Simulation summary

r2SCAN+rVV10 gives Hg3S2F2 (space group I213) a bulk modulus of 48 GPa.
DFT-r2SCAN gives Ni13ZnGe8 (space group P3_121, no. 152) a bulk modulus of 176 GPa.
DFT-r2SCAN predicts that GdPdZn (space group P-62m, no. 189) has a bulk modulus of 93 GPa.
DFT-r2SCAN gives Li2Pt3Si (space group R-3m, no. 166) a bulk modulus of 144 GPa.
DFT-r2SCAN gives Sc2Si (space group Pnma, no. 62) a bulk modulus of 85 GPa.
DFT-r2SCAN gives Fe5Ni7 (space group C2/m, no. 12) a bulk modulus of 195 GPa.
r2SCAN+rVV10 gives Sn2Sb2Se5 (space group P-3m1, no. 164) a bulk modulus of 40 GPa.
r2SCAN+rVV10 gives dolomite-type CaSn(BO3)2 a bulk modulus of 134 GPa.
r2SCAN+U+rVV10 predicts that NiFeO(PO4) (space group Pnma) has a bulk modulus of 158 GPa.
Experimentally, ZnO2 (Pa-3) has a bulk modulus of 174 GPa (nanostructure, compression to 36 GPa at room temperature). DFT-r2SCAN predicts that zinc peroxide (ZnO2) (space group Pa-3, no. 205) has a bulk modulus of 164 GPa.
DFT-r2SCAN gives Zr4Ru2In5 (space group P2/m, no. 10) a bulk modulus of 100 GPa.
r2SCAN+rVV10 predicts that BaCaBi (space group I4/mmm) has a bulk modulus of 30 GPa.
DFT-r2SCAN gives EuPd3O4 (space group Pm-3n, no. 223) a bulk modulus of 183 GPa.
DFT-r2SCAN predicts that ScFe6Al6 (space group Immm, no. 71) has a bulk modulus of 128 GPa.
DFT-r2SCAN gives Ti15VO24 (space group P1, no. 1) a bulk modulus of 230 GPa.
DFT-r2SCAN predicts that Ni4SiP (space group Pnma, no. 62) has a bulk modulus of 202 GPa.
r2SCAN+rVV10 predicts that LuNi4B (space group P6/mmm, no. 191) has a bulk modulus of 189 GPa.
r2SCAN+U gives Sr3CdV12O32 (space group C2/m, no. 12) a bulk modulus of 65 GPa.
DFT-r2SCAN predicts that Pt3B2 (space group R-3c, no. 167) has a bulk modulus of 256 GPa.
DFT-r2SCAN predicts that lautite (CuAsS) has a bulk modulus of 76 GPa.
DFT-r2SCAN gives Sc2Mn3Si (space group P6_3/mmc, no. 194) a bulk modulus of 78 GPa.
r2SCAN+rVV10 predicts that Hf2MoIn (space group P4/mmm, no. 123) has a bulk modulus of 136 GPa.
DFT-r2SCAN gives GdFe3Al9 (space group C2/m, no. 12) a bulk modulus of 110 GPa.
r2SCAN+rVV10 gives CsBi5Te8 (space group C2/m, no. 12) a bulk modulus of 26 GPa.